DFT results

Compound	Symmetry	Case	expt.	Functional	Remark	Result
intermetallic Mg2LaPd9	R-3m, rhombohedral	-	-	DFT-PBEsol	-	mass per unit volume 9.207 g cm⁻³; mean NN distance 2.717 Å; a-axis lattice constant 5.240 Å; unit-cell edge length c 26.06 Å; average distance from the Pd site to its first coordination shell 2.653 Å
tin platinum selenide SnPtSe4	-	isolated sheet, +1.2% uniaxial strain in its plane, at right angles to a shortest lattice vector	-	DFT-PBE	-	energy relative to the unstrained structure 1.203 meV atom⁻¹; 2D uniaxial stress σ (positive in tension) 0.770 N/m
intermetallic TaCu	R-3m, rhombohedral	-	-	MACE-MPA-0 (machine-learned potential)	without LO-TO splitting	highest Γ-point phonon frequency 170 cm-1
titanium vanadium platinum silicide Ti2VPtSi4	Pm, monoclinic	at 4 GPa	-	DFT-PBEsol	-	a-axis lattice constant 4.662 Å; b-axis length 3.623 Å; unit-cell edge length c 6.681 Å; mass per unit volume 6.762 g cm⁻³; mean NN distance 2.438 Å; mean distance between the vanadium site and the 11 closest atoms 2.682 Å
barium strontium titanium oxide Ba2SrTi3O9	P4mm, tetragonal	+1.5% biaxial strain in the (100) plane	-	DFT-PBEsol	-	unit-cell edge length c 12.19 Å; mass per unit volume 5.675 g cm⁻³; mean NN distance 2.075 Å; minimum first-shell coordination distance d_min of Ba 2.784 Å; maximum first-shell bond length around barium 2.967 Å; strain component in the direction normal to (100) -0.991 %
epsilon-Ti2N	P4_2/mnm, tetragonal	+3% uniaxial strain along [100]	-	GFN1-xTB (tight binding)	-	lowest optical phonon frequency at Γ (imaginary shown as negative) 140.2 cm-1
barium zirconium titanium oxide Ba2ZrTiO6	P4/mmm, tetragonal	+1.5% uniaxial strain along [110]	-	revTPSS	doubtful	hole eff. mass (directional harmonic avg.) 1.285 mₑ
VSnS2Se2	P3m1, trigonal	+2.25% biaxial strain in the (0001) plane	-	DFT (LDA)	-	N(E) within ~0.2 eV of E_F 0.367 states/eV per atom; spin polarisation near the Fermi level 77.99 %; largest single-site spin moment (m_max) 1.204 μB
GaAl2P2Sb	P3m1, trigonal	-	-	DFT-PBEsol	-	mass per unit volume 3.683 g cm⁻³; mean NN distance 2.410 Å; a-axis lattice constant 4.016 Å; unit-cell edge length c 9.923 Å; mean distance between the antimony site and the 4 closest atoms 2.590 Å
calcium tin oxide CaSn3O4	-	isolated sheet	-	vdW-DF-cx	doubtful	ionization potential 4.95 eV
Zn6S5Se	P3m1, trigonal	-	-	DFT-PBEsol	-	formation energy -0.78 eV atom⁻¹
Mg2GeO4	Fd-3m, cubic	+1% biaxial strain in the (110) plane	-	DFT (LDA)	doubtful	hole eff. mass (directional harmonic avg.) 0.955 mₑ
ordered MnSe0.5Te0.5	R3m, rhombohedral	-	-	DFT-PBE	not the ground state; doubtful	N(E) within ~0.2 eV of E_F 0.354 states/eV per atom; spin polarisation near the Fermi level -38.61 %
LiBaAs	P-6m2	+2.4% biaxial strain in the (0001) plane	-	SevenNet-l3i5 (machine-learned potential)	without LO-TO splitting	highest Γ-point phonon frequency 284 cm-1
CsCu2I3	Cmcm	-	volume = 35.30 Å³/atom (diffraction)	DFT-PBEsol	-	atomic volume 34.5 Å^3/atom
β-quartz SiO2	-	+3% biaxial strain in the (10-10) plane, other dimensions held	-	non-SCC DFTB (tight binding)	-	energy relative to the unstrained structure 23.94 meV atom⁻¹; mean in-plane stress (negative in compression) 9.326 GPa
AlBN2	Cm, monoclinic	-	-	r2SCAN+rVV10	-	calculated electronic band gap 1.26 eV
GeSe	P6_3mc, hexagonal	at 2 GPa	GeSe (Pnma) at ambient pressure: volume = 22.57 Å³/atom (diffraction)	DFT-r2SCAN	-	atomic volume 27.1 Å^3/atom
MgScGaSnN4	Pm, monoclinic	-	-	DFT-PBEsol	-	hole eff. mass (directional harmonic avg.) 0.687 mₑ; isotropic shear modulus μ (Hill approximation) 56.97 GPa; E_Hill 150.7 GPa
Al3PAs2	I-4m2, tetragonal	-	-	SevenNet-l3i5 (machine-learned potential)	-	formation energy -0.55 eV atom⁻¹
c-BP	-	+3% uniaxial strain along [111], other dimensions held	-	DFT-PBE	-	mean NN distance 1.980 Å; minimum first-shell coordination distance d_min of B 1.980 Å; maximum first-shell bond length around boron 2.019 Å
Cd4S3Se	C2/m	-1.5% biaxial strain in the (001) plane	-	DFT-PBE	-	N(E) within ~0.2 eV of E_F 0.061 states/eV per atom; energy relative to the unstrained structure 4.173 meV atom⁻¹; mean in-plane stress (negative in compression) -1.900 GPa
zirconium aluminum carbide Zr5Al2C3	R-3m, rhombohedral	-4.5% biaxial strain in the (0001) plane	-	DFT-PBEsol	-	atomic volume 15.2 Å^3/atom
TiTaGe2	P4/mmm	-	-	SCAN	-	calculated electronic band gap 0.00 eV